First-principles data

Formula, Space group, Case, Functional, Remark, Result, experimental value
NbWS₄, No. 187, at the lattice parameters of NbWSe₄, LDA, -, density of states within about 0.2 eV of the Fermi level 0.507 states/eV per atom, -
Hg6ZnSeTe6, R3m, -, PBEsol, -, volume 33 Å³ per atom, -
Cu₂FeGeS₄, No. 121, -, PBE+rVV10L, -, theoretical band gap 0.0 eV, -
TiS, P-6m2, "+2% uniaxial strain along [0001], other dimensions held", PBEsol, without LO-TO splitting, highest zone-center phonon frequency 373 cm⁻¹, -
Hf₂TiO₆, No. 164, -, r2SCAN, doubtful: it includes the strain energy of another functional's geometry, formation energy -3.6 eV per atom, -
W₂MoS₃Se₃, -, "nanosheet, ε_yy = +3.6%, other strain components zero, y in-plane and ⊥ shortest lattice vector", BLYP, doubtful, ionization potential 5.1 eV, -
vanadium disulfide, -, "nanosheet, at the lattice parameters of VSe₂", HSE06, -, largest spin moment on one atom 1.244 μB, -
Sr₃CuFe₂O₆, No. 123, -, r2SCAN+rVV10, -, net magnetic moment 0.6 μB per atom, -
Fe₃Ni₃C₂, No. 5, -, PBEsol, -, density of states within about 0.2 eV of the Fermi level 0.773 states/eV per atom; spin polarisation near the Fermi level -32.01 %; largest spin moment on one atom 1.879 μB, -
Rb, Im-3m, -, PET-OMat-S (machine-learned potential), -, volume 90 Å³ per atom, "volume 88.23 Å³/atom (77 K, diffraction)"
1T-tin diselenide, No. 164, "(0001)-plane biaxial strain: +2%, cell clamped out of plane", vdW-DF, -, "energy relative to the unstrained cell 7.365 meV/atom; mean in-plane stress, positive in tension 1.829 GPa", -
InGa₂AlAs₄, No. 115, under uniaxial strain of -3.6% in the [100] direction, PET-OMAD-S+D3(BJ) (machine-learned potential), without LO-TO splitting, highest zone-center phonon frequency 382 cm⁻¹, -
Lu2CoIn3, P63/mmc, spins ferromagnetic, PBE, -, density of states within about 0.4 eV of the Fermi level 0.669 states/eV per atom; largest spin moment on one atom 0.001 μB; spin polarisation near the Fermi level 0.30 %, -
Zr₃TiZn₈, No. 160, "uniaxial [0001] strain of +2.25%, laterally clamped", PBEsol, -, "density of states within about 0.4 eV of the Fermi level 1.003 states/eV per atom; energy relative to the unstrained cell 3.567 meV/atom; uniaxial stress, positive in tension 4.178 GPa", -
t-zirconia, -, under biaxial strain of -3.6% in the (110) plane, MACE-MPA-0 (machine-learned potential), -, volume 11 Å³ per atom, unstrained ZrO2 (P42/nmc): volume 11.16 Å³/atom (diffraction)
pyrochlore lutetium titanate, -, -, PBEsol, without LO-TO splitting, highest zone-center phonon frequency 784 cm⁻¹, -